PtSi2 in Fm-3m / r²SCAN / a 5.764 Å / crystal density 8.713 g cm⁻³ / mean nearest-neighbor separation 2.496 Å / average distance d_avg from Pt to the 8 nearest atoms 2.496 Å
copper zinc silicon sulfide in Pc, (001) in-plane biaxial strain of +0.75% / r²SCAN / a 6.158 Å / b-axis lattice constant 6.417 Å / lattice parameter c 9.568 Å / crystal density 4.002 g cm⁻³ / mean nearest-neighbor separation 2.208 Å / shortest bond length from Si to its first coordination sphere 2.149 Å [experiment: Cu2ZnSiS4 (Pc): a = 6.134 Å (synchrotron powder X-ray diffraction, on the paper's own axes); unstrained Cu2ZnSiS4 (orthorhombic, Pmn21): density = 3.94 g/cm³]
BaCu2As2 in P4/nmm / r²SCAN / a 4.436 Å / lattice parameter c 10.12 Å / crystal density 6.914 g cm⁻³ / mean nearest-neighbor separation 2.695 Å / shortest bond length from Cu to its first coordination sphere 2.514 Å / maximum distance from Cu to its first-shell neighbors 2.592 Å
ZnMoO4 in I41/a, at 12 GPa / r²SCAN / a 4.752 Å / lattice parameter c 10.67 Å / crystal density 6.213 g cm⁻³ / mean nearest-neighbor separation 1.824 Å / shortest bond length from O to its first coordination sphere 1.786 Å / maximum distance from O to its first-shell neighbors 1.786 Å [experiment: ZnMoO4 (P-1) at ambient pressure: density = 4.34 g/cm³]
SnSi3Ge4 in P3m1 / r²SCAN / a 4.013 Å / lattice parameter c 13.25 Å / crystal density 4.435 g cm⁻³ / mean nearest-neighbor separation 2.441 Å / shortest bond length from Si to its first coordination sphere 2.410 Å / maximum distance from Si to its first-shell neighbors 2.605 Å
In7N3As3Sb in Imm2, -1.6% uniaxial strain along [001] / r²SCAN / a 4.052 Å / b-axis lattice constant 4.066 Å / lattice parameter c 38.76 Å / crystal density 6.201 g cm⁻³ / mean nearest-neighbor separation 2.411 Å / shortest bond length from N to its first coordination sphere 2.215 Å
V6Ga2C in Immm / GGA-PBEsol (remark: doubtful: the cell's symmetry or starting geometry may have kept it from a lower structure) / a 5.708 Å / b-axis lattice constant 5.736 Å
LaAg2Al2 in I4/mmm, (110) in-plane biaxial strain of +0.75% / r²SCAN / a 4.532 Å / lattice parameter c 10.55 Å / crystal density 6.264 g cm⁻³ / mean nearest-neighbor separation 2.772 Å / shortest bond length from Ag to its first coordination sphere 2.636 Å / maximum distance from Ag to its first-shell neighbors 2.636 Å
Cs2Cu2Cl2IBr in Amm2, +4.5% uniaxial strain along [001] / HSE / a 7.489 Å / b-axis lattice constant 4.375 Å / lattice parameter c 16.46 Å / crystal density 4.130 g cm⁻³ / mean nearest-neighbor separation 2.725 Å / shortest bond length from Cs to its first coordination sphere 3.485 Å
Ga4AlN4As in I-4m2, at 20 GPa / r²SCAN / a 3.241 Å / lattice parameter c 22.32 Å / crystal density 6.186 g cm⁻³ / mean nearest-neighbor separation 1.937 Å / shortest bond length from Ga to its first coordination sphere 1.918 Å / maximum distance from Ga to its first-shell neighbors 1.921 Å
B2 PdIn, +2.25% uniaxial strain parallel to [111] / r²SCAN / a 3.277 Å / crystal density 10.45 g cm⁻³ / mean nearest-neighbor separation 2.819 Å / shortest bond length from In to its first coordination sphere 2.819 Å / maximum distance from In to its first-shell neighbors 2.893 Å / mean lateral strain ε_lat -0.677 % [experiment: unstrained PdIn (CsCl type, Pm-3m): a = 3.22 Å]
InGaAlAs3 in P3m1, -3% uniaxial strain along [0001] / r²SCAN / a 4.137 Å / lattice parameter c 9.805 Å / crystal density 4.984 g cm⁻³ / mean nearest-neighbor separation 2.456 Å / shortest bond length from In to its first coordination sphere 2.568 Å / maximum distance from In to its first-shell neighbors 2.595 Å
NiSi2 in Fm-3m / r²SCAN / a 5.386 Å / crystal density 4.883 g cm⁻³ / mean nearest-neighbor separation 2.332 Å [experiment: a = 5.41 Å (C1 (CaF2 type)), density = 4.859 g/cm³ (C1, X-ray)]
NbIr in P2_1/m / GGA-PBEsol / a 2.822 Å / b-axis lattice constant 4.570 Å / lattice parameter c 4.898 Å / crystal density 15.05 g cm⁻³ / mean nearest-neighbor separation 2.637 Å / lattice angle β of the conventional cell 94.93 ° [experiment: NbIr (L1_0, P4/mmm): density = 15.2 g/cm³]
YCuSnSe2S in Cc, (100) in-plane biaxial strain of -1.2% / r²SCAN / a 4.126 Å / b-axis lattice constant 13.03 Å / lattice parameter c 10.51 Å / crystal density 5.423 g cm⁻³ / mean nearest-neighbor separation 2.480 Å / shortest bond length from Cu to its first coordination sphere 2.296 Å
CoPtSe4 in P2/m / r²SCAN+rVV10 / a 5.012 Å / b-axis lattice constant 3.622 Å / lattice parameter c 6.298 Å / crystal density 8.278 g cm⁻³ / mean nearest-neighbor separation 2.396 Å / lattice angle β of the conventional cell 90.61 °